According to r2SCAN meta-GGA, the (02-21) surface of niobium molybdenum tin silicide (Nb3Mo3SnSi) (R3) has a surface energy of 2.51 J/m2.

At the r2SCAN meta-GGA level, intermetallic Zr4NbGa3 (I4/mcm) shows a formation energy of -0.58 eV/atom.

According to r2SCAN meta-GGA, ytterbium rhenium oxide (YbRe3O12) (P63/m) has a volume of 16.3 Å³/atom. Measurements on it find a volume of 16.42 Å³/atom (diffraction).

At the RPBE level, the (001) surface of ZrMo3B2C2 (Amm2) (remark: on the ZrC side of (001), nearest to C) shows an energy of N2's fragments side by side in RPBE of -0.04 eV.

At the r2SCAN meta-GGA level, NiInO3 (Pnma) shows a formation energy of -1.41 eV/atom.

According to r2SCAN meta-GGA, interstitial H in Zr8N7 (C2/m) has a binding energy of one added H atom of 0.36 eV, a volume that one added H atom takes up of -0.4 Å³ and a change of the cell's net moment with one H atom added of 0.00 μB.

At the r2SCAN meta-GGA level, the (112) surface of tungsten nickel boride (W2NiB2) (Immm) (without spin polarization) shows a work function of 5.01 eV.

According to r²SCAN+rVV10, without spin-orbit coupling, at 300 K, Na2CN2 (disodium cyanamide) (C2/m) has a density-of-states mass of the electrons of 0.71 mₑ and a density-of-states mass of the holes of 3.55 mₑ.

At the evGW0 from r²SCAN level, technetium arsenide (TcAs4) (P-1) shows a least direct gap by evGW0 of 0.59 eV.

At the a search for surface states (r²SCAN) level, SmZn3P3 (P63/mmc) (remark: 4f levels left out) shows a calculated reach of empty surface states into the gap of 0.00 eV, a calculated reach of filled surface states into the gap of 0.05 eV and a calculated part of the gap that surface states fill of 0.05 eV.

At the r2SCAN meta-GGA level, the half-Heusler NiYSb (210) surface (without spin polarization) shows a surface energy of 1.42 J/m2.

At the r2SCAN meta-GGA level, the intermetallic Nb6RuPd (111) surface (Pm-3) shows a work function of 3.68 eV.

At the r2SCAN meta-GGA level, intermetallic HfNb2Mo (Fm-3m) shows a shear modulus of 35 GPa and a Young's modulus of 98 GPa.

At the r2SCAN meta-GGA level, the (111) surface of bismuth gallium oxide (Bi2GaO5) (Cc) shows a surface energy of 0.66 J/m2.

According to DD-r²SCANH, brookite titanium dioxide has an excess of the least direct gap over the band gap by DD-r2SCANH of 0.00 eV.

According to r2SCAN meta-GGA, intermetallic La2Al3 (Cmce) has a formation energy of -0.47 eV/atom.